Compound  Space group  System  Theory  Remark  Result  lab value
PbCoIrO$_6$  P-31c, no. 163  -  MACE-MPA-0 (machine-learned potential)  -  bulk modulus K 78 GPa  -
Zn$_2$HgMgTe$_4$  Amm2, no. 38  (010) plane strained biaxially by -1%  MN12-SX  -  calculated band gap 1.4 eV  -
CuNa$_2$Br$_4$  Cmmm, no. 65  -  BEEF-vdW  -  calculated band gap 0.0 eV  -
Gd3Fe3AlGa2  Amm2  -  r2SCAN meta-GGA  -  average DOS within approximately ±0.2 eV of the Fermi level 0.795 states/eV per atom; spin polarization near the Fermi level -13.79 %; maximum site-projected spin moment 6.759 μB  -
Ti$_5$Co$_6$Ir  Cmmm, no. 65  -  DFT (PBEsol)  -  formation energy -0.4 eV atom⁻¹  -
W3Hf2Ta3C8  P2/m  -  vdW-DF2  doubtful: it includes the strain energy of another functional's geometry  formation energy -0.3 eV atom⁻¹  -
ReSTe  F-43m, no. 216  -  PET-OMAD-S (machine-learned potential)  -  volume per atom 21 Å³ per atom  volume 21.11 Å³/atom (296 K, diffraction)
Li2Cd2PSb  R3m  -  PET-OMat-S (machine-learned potential)  -  bulk modulus K 41 GPa  -
MgRuGa  Amm2  -  HSE06 hybrid DFT  -  formation energy -0.3 eV atom⁻¹  -
alpha′-FeCo  -  -  DFT (PBEsol)  -  formation energy 0.0 eV atom⁻¹  -
Nb$_3$CAs  Cmcm, no. 63  same cell size and shape as V$_3$CAs  r2SCAN meta-GGA  -  Debye temperature from elastic wave velocities 574.4 K  -
Sn$_2$Pb$_2$STe$_3$  P4/mmm, no. 123  -  SCAN  -  formation energy -0.3 eV atom⁻¹  -